DFT results

formula; symmetry; system; lab value; method; remark; highest phonon wavenumber at q = 0 (without LO–TO splitting) [1/cm]
CrB-type calcium monosilicide; -; (001) biaxial strain, ε = +0.8%; CaSi (Cmcm): highest zone-centre phonon = 355.9 cm⁻¹ (film, micro-Raman at room temperature); PET-OMAD-S (machine-learned potential); without LO-TO splitting; 382
α′-Ag3In; Pm-3m; -; -; PET-OMAD-S (machine-learned potential); without LO-TO splitting; 157
zinc-blende BeS; F-43m; -; -; PBEsol; without LO-TO splitting; 578
Ta2NbN3; #174; -; -; MACE-MPA-0 (machine-learned potential); without LO-TO splitting; 547
BGaP2; #115; -; -; PET-OMat-S (machine-learned potential); without LO-TO splitting; 662
HfTaN2; P-6m2; -; -; PBEsol; without LO-TO splitting; 660
yttrium platinum bismuth (YPtBi); #216; -; -; PBEsol; without LO-TO splitting; 164
L21 HfNi2Al; -; -; -; PBEsol; without LO-TO splitting; 287